DFT results

formula; symmetry; method; result; experimental value
TlCuS; #198; DFT-HSE06; calculated band gap 1.79 eV; -
LiZrPtIn; #216; DFT-PBE; net magnetic moment 0.00 μB/atom; -
RuTe2; Pa-3; DFT-PBEsol; calculated band gap 0.00 eV; band gap 0.39 eV (single crystal, optical absorption)
Ba₃Cu₂S₂F₄; #65; DFT-r2SCAN; electronic permittivity by r2SCAN 4.03; -
cubic CsSnBr₃; -; r2SCAN+rVV10; net magnetic moment 0.00 μB/atom; -
Tl₄BaSnTe₄; #166; r2SCAN+rVV10; formation energy -0.66 eV/atom; -
KCuSe; #129; DFT-r2SCAN; formation energy -0.73 eV/atom; -
FeMoTeO₆; #18; r2SCAN+U; lesser of the donor's d share of the valence edge and the acceptor's d share of the conduction edge 48 %; -
Y2CuBr; R-3m; DFT-r2SCAN; volume 25.3 Å³/atom; -
HgSiTe₃; #12; vdW-DF3-opt2; formation energy -0.01 eV/atom; -
SrZnF4; I41/a; DFT-PBE; calculated band gap 5.08 eV; -
Zr6CoSn2; P-62m; DFT-r2SCAN; "energy given off on taking up H2 1.95 eV per molecule; mass that the first step takes up as H2 0.20 %"; -